According to DFT (r2SCAN), Ti4Co5Ga (P4/mmm) has an elastic modulus c11 of 276 GPa, an elastic modulus c12 of 109 GPa, an elastic modulus c13 of 108 GPa, an elastic modulus c33 of 279 GPa, an elastic modulus c44 of 96.5 GPa and an elastic modulus c66 of 102 GPa.
At the DFT (r2SCAN) level, RhSbS3 (Pnma) shows an elastic modulus c44 of 29.2 GPa, an elastic modulus c55 of 35.8 GPa and an elastic modulus c66 of 52.8 GPa.
At the DFT (r2SCAN) level, SrPdAl6 (P4/mmm) shows an elastic modulus c11 of 150 GPa, an elastic modulus c12 of 23.3 GPa, an elastic modulus c13 of 54.6 GPa, an elastic modulus c33 of 139 GPa, an elastic modulus c44 of 47.8 GPa and an elastic modulus c66 of 37.1 GPa.
At the DFT (r2SCAN) level, La8Rh3Au3N (R-3m) shows an elastic modulus c11 of 85.6 GPa, an elastic modulus c12 of 49.9 GPa, an elastic modulus c13 of 46.7 GPa, an elastic modulus c33 of 84.3 GPa, an elastic modulus c44 of 22.8 GPa and an elastic modulus c14 of -4.7 GPa.
At the DFT (r2SCAN) level, Ca2RuSn2 (C2/m) shows an elastic modulus c46 of -3.2 GPa.
At the r2SCAN+rVV10 level, K2CdSb(SH)S3 (P-1) shows an elastic modulus c24 of -2.2 GPa, an elastic modulus c25 of -0.2 GPa, an elastic modulus c26 of -2.2 GPa, an elastic modulus c34 of 1.4 GPa, an elastic modulus c35 of 2.1 GPa and an elastic modulus c36 of 0.0 GPa.
At the DFT (r2SCAN) level, Sr3BiGaO6 (P2_1/c) shows an elastic modulus c11 of 179 GPa, an elastic modulus c12 of 47.4 GPa, an elastic modulus c13 of 49.1 GPa, an elastic modulus c22 of 118 GPa, an elastic modulus c23 of 48.4 GPa and an elastic modulus c33 of 175 GPa.
At the DFT (r2SCAN) level, La3Ni4In2 (C2/m) shows an elastic modulus c44 of 36.3 GPa, an elastic modulus c55 of 29.3 GPa, an elastic modulus c66 of 18.6 GPa, an elastic modulus c15 of -8.5 GPa, an elastic modulus c25 of -1.4 GPa and an elastic modulus c35 of 11.2 GPa.
As measured, MnSi (P213) has a C11 of 320.4 GPa (cubic B20, single crystal, 34 K, resonant ultrasound spectroscopy), a C12 of 84.95 GPa (cubic B20, single crystal, 34 K, resonant ultrasound spectroscopy) and a C44 of 126 GPa (B20 cubic, 6.5 K). At the DFT (r2SCAN) level, B20 MnSi shows an elastic modulus c11 of 356 GPa, an elastic modulus c12 of 106 GPa and an elastic modulus c44 of 95.1 GPa.
At the DFT (r2SCAN) level, La2Y3Ir2 (C2/m) shows an elastic modulus c46 of -1.8 GPa.
At the DFT (r2SCAN) level, Y2Cu2Al (Immm) shows an elastic modulus c11 of 132 GPa, an elastic modulus c12 of 70.1 GPa, an elastic modulus c13 of 63.9 GPa, an elastic modulus c22 of 113 GPa, an elastic modulus c23 of 65.7 GPa and an elastic modulus c33 of 108 GPa.
At the DFT (r2SCAN) level, CuFe2Rh3S8 (R3m) shows an elastic modulus c11 of 181 GPa, an elastic modulus c12 of 82.2 GPa, an elastic modulus c13 of 71.2 GPa, an elastic modulus c33 of 148 GPa, an elastic modulus c44 of 44.3 GPa and an elastic modulus c14 of 0.8 GPa.
According to r2SCAN+rVV10, beta-K2SO4-type Cs2ZnCl4 has an elastic modulus c44 of 6.2 GPa, an elastic modulus c55 of 7.2 GPa and an elastic modulus c66 of 7.9 GPa.
At the DFT (r2SCAN) level, Ba3O2(PO4) (Cm) shows an elastic modulus c46 of 1.0 GPa.
At the r2SCAN+rVV10 level, Hg3BeTe4 (I-42m) shows an elastic modulus c11 of 62.4 GPa, an elastic modulus c12 of 39.8 GPa, an elastic modulus c13 of 40.0 GPa, an elastic modulus c33 of 61.0 GPa, an elastic modulus c44 of 24.1 GPa and an elastic modulus c66 of 25.4 GPa.
According to DFT (r2SCAN), YSnO2N (P63cm) has an elastic modulus c11 of 269 GPa, an elastic modulus c12 of 124 GPa, an elastic modulus c13 of 115 GPa, an elastic modulus c33 of 291 GPa and an elastic modulus c44 of 97.1 GPa.
At the r2SCAN+rVV10 level, C6H16Cl2GeP2 (C2/c) shows an elastic modulus c11 of 22.1 GPa, an elastic modulus c12 of 9.6 GPa, an elastic modulus c13 of 8.2 GPa, an elastic modulus c22 of 23.1 GPa, an elastic modulus c23 of 8.7 GPa and an elastic modulus c33 of 27.3 GPa.
At the r2SCAN+rVV10 level, C12H16CuN2O8 (P-1) shows an elastic modulus c45 of 2.1 GPa, an elastic modulus c46 of -1.2 GPa and an elastic modulus c56 of -4.8 GPa.
According to DFT (r2SCAN), ScRhPt2 (P4/mmm) has an elastic modulus c11 of 322 GPa, an elastic modulus c12 of 162 GPa, an elastic modulus c13 of 163 GPa, an elastic modulus c33 of 322 GPa, an elastic modulus c44 of 136 GPa and an elastic modulus c66 of 133 GPa.
At the DFT (r2SCAN) level, Sr2BiInO6 (P21/c) shows an elastic modulus c44 of 75.6 GPa, an elastic modulus c55 of 63.7 GPa, an elastic modulus c66 of 64.8 GPa, an elastic modulus c15 of 1.4 GPa, an elastic modulus c25 of -0.9 GPa and an elastic modulus c35 of 1.3 GPa.
According to DFT (r2SCAN), Ca2Ir2InAl3 (Cm) has an elastic modulus c46 of 2.6 GPa.
At the DFT (r2SCAN) level, HfNb3C2As2 (P3m1) shows an elastic modulus c11 of 346 GPa, an elastic modulus c12 of 112 GPa, an elastic modulus c13 of 147 GPa, an elastic modulus c33 of 369 GPa, an elastic modulus c44 of 174 GPa and an elastic modulus c14 of -2.8 GPa.
At the r2SCAN+rVV10 level, C22H26CdN4O6 (C2) shows an elastic modulus c11 of 22.0 GPa, an elastic modulus c12 of 13.8 GPa, an elastic modulus c13 of 8.4 GPa, an elastic modulus c22 of 33.0 GPa, an elastic modulus c23 of 12.3 GPa and an elastic modulus c33 of 17.2 GPa.
According to r2SCAN+rVV10, C11H5F4NO (P-1) has an elastic modulus c24 of -16.6 GPa, an elastic modulus c25 of 7.0 GPa, an elastic modulus c26 of -4.1 GPa, an elastic modulus c34 of -8.3 GPa, an elastic modulus c35 of 3.2 GPa and an elastic modulus c36 of -6.1 GPa.